Simulation summary

We ran PET-OMat-S (machine-learned potential) on In₂Ni (P3̄m1, No. 164) and found that its frequency of the lowest Γ-point optical mode (negative values denote imaginary frequencies) is 55.94 cm⁻¹.
We ran PBE+D3(BJ) on a two-dimensional (2D) nanosheet of CdMgCl₄ (+1% in-plane uniaxial strain perpendicular to the shortest lattice vector) and found that its ionization energy is 8.0 eV.
We ran PBE+D3(BJ) on Be2SbI (P3m1) and found that its frequency of the lowest Γ-point optical mode (negative values denote imaginary frequencies) is 43.74 cm⁻¹.
We ran PBE on TiW₂ZrSi₄ (Pm, No. 6) (-0.75% isotropic strain within the (001) plane) and found that its near-Fermi-level density of states (DOS, window half-width ≈ 0.2 eV) is 0.677 states/eV per atom, its strain-induced change in total energy is 1.669 meV per atom and its mean biaxial stress (tension positive) is -2.307 GPa.
We ran PBEsol on Nb₂TiCN₂ (Imm2, No. 44) (uniaxial strain ε = +0.75% along [001]) and found that its V/N is 10 Å3/atom.
We ran r2SCAN on spinel Fe₂GeO₄ and found that its V/N is 11 Å3/atom. Experiment gives it a volume of 10.63 Å³/atom (diffraction).
We ran LDA on PdAsSe (Immm) (at 20 GPa) and found that its near-Fermi-level density of states (DOS, window half-width ≈ 0.2 eV) is 0.459 states/eV per atom.
We ran rev-vdW-DF2 on SnCdS₂ (P4mm, No. 99) and found that its frequency of the lowest Γ-point optical mode (negative values denote imaginary frequencies) is -70.52 cm⁻¹.
When NbGaO₄ (C2/m, No. 12) is calculated with PBEsol, the V/N is 12 Å3/atom. Experiment gives NbGaO4 (C2) a volume of 12.59 Å³/atom (diffraction).
We ran PBE on Li₄Br₃Cl (Pm3̄m, No. 221) (+3.38% shear, axes [001] and [110]) (remark: doubtful) and found that its orientationally averaged effective hole mass (harmonic average) is 0.948 m_0.
We ran MACE-MPA-0 (machine-learned potential) on InAlO3 (R32) (-0.75% biaxial strain in the (11-20) plane) and found that its strain-induced change in total energy is 1.169 meV per atom and its mean biaxial stress (tension positive) is -2.351 GPa.
We ran HSE06@PBE on Zn4S3Se (P3m1) and found that its theoretical E_gap is 2.7 eV.
We ran MACE-MPA-0 (machine-learned potential) on MoWO₆ (Amm2, No. 38) (+2.25% shear, axes [010] and [001]) and found that its strain-induced change in total energy is 0.634 meV per atom and its τ_shear is 0.629 GPa.
We ran LAK on a two-dimensional (2D) nanosheet of Bi₂SSeTe and found that its orientationally averaged effective hole mass (harmonic average) is 0.293 m_0.
We ran PBEsol on ceria (CeO₂) (remark: doubtful: the differences between the cells may be largely numerical noise or rounding) and found that its static εr is 29. In experiments on CeO2 (Fm-3m), the static permittivity is 21.
We ran LDA on SnSi3C2Ge2 (P3m1) and found that its V/N is 17 Å3/atom.